Simulation summary

## As2In3NaTe2 (space group P-4m2)
PET-OMat-S (machine-learned potential) results
energy of formation: -0.40 eV per atom

## Ba2FHI2 (space group P-4m2), on the lattice of Ba2HFBr2
DD-r2SCANH results
computed band gap: 5.23 eV

## AlO2SY (space group P4mm)
HISS results
mean electron mass: 0.49 electron masses

## Co2Si2Ti (space group I4/mmm)
r2SCAN+SOC results
density of states within about 0.2 eV of the Fermi level: 0.486 states/eV per atom

## Br3Cl2In2Tl3 (space group Cm), +1.2% biaxial strain in the (001) plane
CHGNet 0.3.0 (machine-learned potential) results
remark: without LO-TO splitting
top optical phonon: 110 cm⁻¹

## Ag2HfZr (space group P4mm)
HSE06 hybrid DFT results
elastic Debye temperature: 283.2 K

## Ba2LaTaO6 (space group C2/m), -1% biaxial strain in the (001) plane
MGGAC results
computed smallest direct gap: 4.411 eV

## MgGa2SiN4 (space group Pmm2), on the lattice of MgGa2GeN4
r2SCAN+D3(BJ) results
computed smallest direct gap: 1.855 eV

## vanadium monocarbide (space group Cmcm)
HSE06 hybrid DFT results
remark: doubtful: it relaxed to a cell whose proportions differ from the given one's by over 8%
volume: 8.3 Å³ per atom
measured: VC (Fm-3m): volume = 9.14 Å³/atom (diffraction)

## CaF4Sr (space group I4_1/amd)
HISS results
volume: 14.8 Å³ per atom

## zinc(II) oxide (space group R3m), +4.5% uniaxial strain along [0001]
AM05 results
computed band gap: 0.64 eV
measured: unstrained ZnO (P63mc): band gap = 3.37 eV (powder, 10 K, photoluminescence)

## BaZrSiO5 (space group C2/c)
MACE-MPA-0 (machine-learned potential) results
energy of formation: -3.24 eV per atom

## CGe3Sn2 (space group P3m1), -1.2% biaxial strain in the (10-10) plane
MACE-MPA-0 (machine-learned potential) results
volume: 22.4 Å³ per atom

## Ni6Rh3Sc2Y (space group C2/m)
GAM results
energy of formation: -0.33 eV per atom

## CGe5 (space group P2_1), +4.5% uniaxial strain along [010], other dimensions held
r2SCAN meta-GGA results
mean distance to the nearest neighbour: 2.195 Å
shortest distance from C to its first shell of neighbours: 2.024 Å
longest distance from C to its first shell of neighbours: 2.167 Å

## LaZr2Ir2 (space group I4/mmm), at 2 GPa
PET-MAD-S 1.6 (machine-learned potential) results
volume: 22.4 Å³ per atom

## Br2ClY (space group C2/m), +1.5% biaxial strain in the (001) plane
HSE06+D3 results
longest distance from Y to its first shell of neighbours: 2.804 Å
strain normal to the (001) plane: -0.588 %

## Al2GaP3 (space group P3m1), -0.8% uniaxial strain along [0001]
r2SCAN meta-GGA results
energy relative to the unstrained cell: 0.713 meV/atom
uniaxial stress, positive in tension: -1.354 GPa

## AuTa5 (space group Cmmm)
r2SCAN+SOC results
density of states within about 0.2 eV of the Fermi level: 0.839 states/eV per atom

## InGa3PSb3 (space group P3m1)
DFT (PBEsol) results
volume: 27.8 Å³ per atom

## fcc copper, +2% uniaxial strain along [001]
DFT (PBEsol) results
computed band gap: 0.00 eV
measured: unstrained Cu (Fm-3m): band gap = 0 eV (a metal, no gap)

## Cd3HgSe2Te2 (space group Cmm2)
PET-OMat-S (machine-learned potential) results
remark: without LO-TO splitting
top optical phonon: 160 cm⁻¹

## Ag2LaSi2 (space group I4/mmm)
r2SCAN meta-GGA results
volume: 19.8 Å³ per atom
measured: volume = 19.63 Å³/atom (diffraction)

## Co2FeMg4 (space group I4/mmm)
DFT (PBEsol) results
net moment: 0.49 μB per atom

## AlB6Nb2 (space group P6/mmm), on the lattice of MgNb2B6
r2SCAN+rVV10 results
density of states within about 0.2 eV of the Fermi level: 0.243 states/eV per atom

## Pt2Ru (space group C2/m)
HSEsol results
volume: 14.2 Å³ per atom

## CrF6Ni (space group R-3)
HSE06 hybrid DFT results
computed band gap: 2.70 eV

## zirconium monotelluride (space group P-6m2), -1.5% uniaxial strain along [11-20]
HSE06 hybrid DFT results
volume: 23.6 Å³ per atom
measured: unstrained ZrTe (P-6m2): volume = 23.63 Å³/atom (diffraction)

## Ir3WO8 (space group Immm)
BLYP results
net moment: 0.00 μB per atom

## CrIr3 (space group R-3m)
DFT (PBEsol) results
remark: doubtful: two programs disagree under PBEsol
largest spin moment on one atom: 1.579 μB

## CdZrGeO5 (space group C2/c)
HSE06 hybrid DFT results
remark: without LO-TO splitting
top optical phonon: 865 cm⁻¹

## Ga2SbSe4 (space group I4/m)
PET-OMAD-S (machine-learned potential) results
elastic constant C44: 13.98 GPa
Poisson's ratio (Hill average): 0.172
longitudinal speed of sound in a polycrystal: 2.985 km/s
transverse speed of sound in a polycrystal: 1.879 km/s
elastic Debye temperature: 210.4 K